DFT results

Formula, Symmetry, System, experiment, Functional, Remark, Calculated direct band gap [eV]
BAlN2, -, "(11-20) film, about 9 Å thick (on the ordered crystal's own axes), with Sb for the outermost Al", -, PBE0@PBE, -, 5.116
trigonal PbSiC₂, P3m1, -, -, AM05, -, 0.317
rhombohedral RbSbF₆(112̄0) surface, R3̄, t_film = 3.9 Å, -, r2SCAN+D3(BJ)-ATM, -, 6.686
rhombohedral GeSb₂Te₄, R3m, "two-dimensional structure, number of layers: 2", -, r2SCAN, doubtful: the gap is so narrow that the bands may be crossed or inverted, 0.062
tetragonal Ga₂AlAs₂Sb, I4̄m2, -, -, HSE06@PBE, -, 0.801
TiO₂(B), C2/m, "(100) facet, t_film = 11.6 Å", "bulk TiO2 (anatase, I41/amd): smallest direct gap 3.5 eV", PBEsol, doubtful: the cell's symmetry or starting geometry may have kept it from a lower structure, 2.067
ScCuS2, P3m1, "(11-20) surface, 3.7 Å film", bulk ScCuS2 (P3m1): smallest direct gap 2.3 eV (optical absorption), HSEsol, -, 2.835
rhombohedral ordered Sc₀.₅Al₀.₅N, R3̄m, -, -, HSE06, -, 2.718
LuF3, P-3m1, "(10-10) surface, 16.5 Å film", -, PW91, -, 6.618
KO3Cl, -, "(010) film, about 8 Å thick, with Se for the outermost O", -, HSE06@PBE, -, 3.540
hexagonal InTe, P6₃/mmc, -, "InTe (P63/mmc): band gap 2.1 eV (film, 1 layer, scanning tunnelling spectroscopy)", HSE06, -, 0.903
rhombohedral Li₂TaNbO₆(112̄0) surface, R3̄, t_film = 7.8 Å, -, HSE06@PBE, -, 4.634
monoclinic SnPtSe₄, C2/m, "two-dimensional structure, number of layers: 2", -, PBE+D3(BJ), -, 0.731
orthorhombic ordered Ge₀.₂₅Si₀.₇₅O₂, Immm, -, -, HSE06@PBE, -, 5.869
trigonal ordered Mg₀.₅Cd₀.₅S(112̄0) surface, P3m1, t_film = 12.2 Å, -, PBE+D3, -, 2.330
half-Heusler TiCoSb(110) surface, -, t_film = 6.2 Å, -, PBEsol, doubtful: the gap is so narrow that the bands may be crossed or inverted, 0.058